Computed values

La2Sb (I4/mmm), +0.8% biaxial strain in the (001) plane; PET-OMAD-S (machine-learned potential); cell volume per atom 32.0 A^3/atom [expt.: unstrained La2Sb (I4/mmm): volume = 32.32 Å³/atom (diffraction)]
tetragonal carbon dioxide (P4₂/mnm, no. 136), at 9 GPa; PET-OMAD-S+D3(BJ) (machine-learned potential); cell volume per atom 7.7 A^3/atom [expt.: CO2 (Pa-3) at ambient pressure: volume = 14.82 Å³/atom (150 K, diffraction)]
hexagonal W₃MoSe₈ (P6̄m2, no. 187); rev-vdW-DF2; a-axis lattice constant 3.302 Å; c 26.16 Å; density 8.599 g/cm3; average nearest-neighbour interatomic distance 2.544 Å; distance from tungsten to the closest atom in its first coordination shell 2.546 Å; longest W–neighbour distance in the first coordination sphere 2.546 Å
tetragonal gallium orthophosphate (I4̄, no. 82); GLLB-SC; average electron effective mass 0.61 mₑ